Crystal, Space group, System, lab value, Theory, Remark, Result
PbTa2S7, P21/m, -, -, r2SCAN+rVV10, -, density 6.10 g/cm³; cohesive energy 4.98 eV/atom; states at Fermi level 0.202 per eV per atom
MnVO4, Imma, -, -, r2SCAN+U, -, bulk modulus 129 GPa
Mg6Ni3Fe2O12, P-3m1, -, -, r2SCAN+U, the magnetic order is undecided, net moment 0.1 μB/atom
Sr2CrTiO6, P4/mmm, -, -, r2SCAN+U, -, net moment 0.0 μB/atom
Al3NTe3, P1, -, -, r2SCAN+rVV10, -, density 4.29 g/cm³; energy above competing phases 99 meV/atom; cohesive energy 4.12 eV/atom
Ni3CoO4, I4/mmm, -, -, "a learned potential, quasi-harmonic to first order, on a structure that the potential relaxed and DFT didn't", -, mean linear thermal expansion at 300 K by a learned potential 9.7 10⁻⁶/K; mean linear thermal expansion from 300 to 1000 K by a learned potential 11.3 10⁻⁶/K; mean Grüneisen parameter at 300 K by a learned potential 1.62; thermal pressure coefficient at 300 K by a learned potential 5.97 MPa/K; thermal expansion along a at 300 K by a learned potential 9.8 10⁻⁶/K; thermal expansion along b at 300 K by a learned potential 9.8 10⁻⁶/K
BaCu3PSe5, P1, -, -, r2SCAN meta-GGA, -, volume 24 Å³/atom
WMo2N6, Pm, -, -, r2SCAN meta-GGA, -, largest atomic moment 0.82 μB; magnetisation 0.00 T; size of the spin polarisation at Fermi level 0.00 %; lead of parallel spins over the best other order -55 meV per magnetic atom
CuMnS4, P2_1/c, "double counting: following, bands: r2scan, kelvin: 600", -, "r2SCAN+DMFT at 600 K, paramagnetic", -, paramagnet's gap by DMFT 0.0 eV; paramagnet's largest lasting local moment along one axis by DMFT 4.26 μB; largest instantaneous local moment along one axis by DMFT 4.36 μB
L21 Mn2VSi, -, -, -, r2SCAN meta-GGA, -, bulk modulus 255 GPa
ZrTaV2Se6, C2/m, -, -, r2SCAN+rVV10, -, largest atomic moment 1.90 μB; magnetisation 0.00 T; size of the spin polarisation at Fermi level 0.00 %; lead of parallel spins over the best other order -40 meV per magnetic atom
MnFe8, I4/mmm, (332) surface plane, -, r2SCAN meta-GGA, -, work function 4.1 eV
CaGa4As4, P-3m1, -, -, r2SCAN+rVV10, -, density 5.04 g/cm³; energy above competing phases 29 meV/atom; cohesive energy 3.55 eV/atom
ZnZrTe3, C2/m, -, -, r2SCAN+rVV10, -, energy of formation -0.8 eV/atom
Co4Rh5Pt, P-3m1, -, -, r2SCAN meta-GGA, -, bulk modulus 252 GPa
tantalum nitride, P-6m2, -, TaN (P6/mmm): volume = 11.28 Å³/atom (diffraction), r2SCAN meta-GGA, -, volume 11 Å³/atom
NbCo2CdP3, P2_1/m, -, -, r2SCAN+rVV10, -, energy of formation -0.6 eV/atom
Mn2Co3NiSi3, P6_3/mcm, (11-22) surface plane, -, r2SCAN meta-GGA, -, surface energy 1.6 J/m2
Fe5GeSi4, P212121, -, -, r2SCAN meta-GGA, -, bulk modulus 182 GPa
Ti4MoOs3, Im-3m, -, -, r2SCAN meta-GGA, -, density 12.02 g/cm³; energy above competing phases 15 meV/atom; cohesive energy 6.68 eV/atom; states at Fermi level 0.62 per eV per atom
HfTa2W4, R-3m, -, -, DFT (PBEsol), -, density 17.22 g/cm³; states at Fermi level 0.45 per eV per atom
Au2(O2)F6, C2/m, -, -, r2SCAN+rVV10, -, energy of formation -0.9 eV/atom
HfInGa2, P2/m, -, -, r2SCAN meta-GGA, -, energy of formation -0.3 eV/atom
BaNi2Al, P6/mmm, -, -, r2SCAN meta-GGA, -, energy of formation 0.0 eV/atom